DFT (PBEsol) predicts that MnO₂ (manganese(IV) oxide) (Pnnm, No. 58) has an average volume per atom of 9.0 Å^3/atom. When MnO2 (P42/mnm) is measured, the volume is 9.25 Å³/atom (diffraction). MACE-MPA-0 (machine-learned potential) gives beta-BFO an average volume per atom of 12.5 Å^3/atom. As measured, BiFeO3 (R3c) has a volume of 12.48 Å³/atom (diffraction).